Simulation summary

With HSE, we obtain for TiRu3O8 in P2/m a calculated VBM–CBM gap of 0.00 eV.
Calculations on La2YLuO6 in Pm with HSE06@PBE yield a calculated VBM–CBM gap of 5.34 eV.
With BLYP, we obtain for SnSi2 in P3m1 (in the unit cell of GeSi2) a calculated VBM–CBM gap of 0.00 eV.
Calculations on MgZn2O3 in P63mc (+2% biaxial strain in the (10-10) plane) with GGA-PBE yield a calculated VBM–CBM gap of 1.21 eV. In experiments on MgZn2O3 (alloy, P63mc), the band gap is 3.99 eV (film, optical transmission).
Calculations on GeSi5C5Sn in P3m1 ((0001) biaxial strain, ε = -1%) with revTPSS yield a calculated VBM–CBM gap of 0.00 eV.
With HSE, we obtain for HfSn3O8 in P-42m a calculated VBM–CBM gap of 3.29 eV.
Calculations on a sheet of Pb2SSe with PBE0@PBE yield a calculated VBM–CBM gap of 2.30 eV.
Calculations on Ba3Mn2O8 (barium hypomanganate) in R-3m (uniaxial strain ∥ [0001]: +0.5%) with GGA-PBEsol yield a calculated VBM–CBM gap of 0.97 eV.
Calculations on SrPbTi2O6 in I4mm with rSCAN yield a calculated VBM–CBM gap of 2.37 eV. Measurements on Pb0.5Sr0.5TiO3 (alloy) find an optical gap of 3.55 eV (film).
Calculations on Ga5AlN6 in Cm (-2.4% uniaxial strain along [010]) with GGA-PBE yield a calculated VBM–CBM gap of 1.99 eV.
With GGA-PBE, we obtain for Na3LiS4 in P-3m1 (+2.4% biaxial strain parallel to (0001), zero out-of-plane strain) a calculated VBM–CBM gap of 1.33 eV.
With LDA, we obtain for AlB3N4 in Imm2 a calculated VBM–CBM gap of 2.28 eV.
Calculations on Ge3Si3N8 in P-6 (uniaxial strain ∥ [1-100]: +3%) with HSE yield a calculated VBM–CBM gap of 4.44 eV.
Calculations on InGaO3 in Cm (uniaxial strain ∥ [010]: -0.75%) with PBE0@PBE yield a calculated VBM–CBM gap of 3.76 eV. When unstrained InGaO3 (β-Ga2O3 type, C2/m) is measured, the band gap is 3.3 eV (approximate).
With AM05, we obtain for SrAl2HfO6 in R32 a calculated VBM–CBM gap of 3.66 eV.
With HSEsol, we obtain for NaOH (caustic soda) in R3m (+2.25% shear, axes [0001] and [11-20]) a calculated VBM–CBM gap of 5.14 eV.
Calculations on TlTaS3 in Pnma (uniaxial strain ∥ [100]: +1.5%) with r²SCAN yield a calculated VBM–CBM gap of 0.80 eV. In the lab, unstrained TlTaS3 (Pnma) shows an optical gap of 0.78 eV (at an unstated temperature).
Calculations on ScGa3B4O12 in R32 (in the unit cell of YGa3B4O12) with HSE yield a calculated VBM–CBM gap of 5.46 eV.
With HSE, we obtain for double perovskite Ba2NiMoO6 in Fm-3m (at 4 GPa) a calculated VBM–CBM gap of 3.21 eV.
With GGA-PBE, we obtain for tetragonal BaTiO3 in P4mm a calculated VBM–CBM gap of 1.82 eV. Experimentally, it has a band gap of 3.3 eV (perovskite, approximate).
With GGA-PBEsol, we obtain for HfZr in P-3m1 (in the unit cell of ZrTi) a calculated VBM–CBM gap of 0.00 eV.
With rSCAN, we obtain for SrFe2Bi2 in I4/mmm a calculated VBM–CBM gap of 0.00 eV.
Calculations on LaTaP2Cl2 in R-3m (at 6 GPa) with GGA-PBEsol (remark: doubtful: it relaxed to a cell whose proportions differ from the given one's by over 8%) yield a calculated VBM–CBM gap of 0.00 eV.
With r²SCAN, we obtain for Ge2Si in P3m1 ((0001) biaxial strain, ε = +3%) (remark: doubtful: so small a gap may close between the k-points) a calculated VBM–CBM gap of 0.09 eV.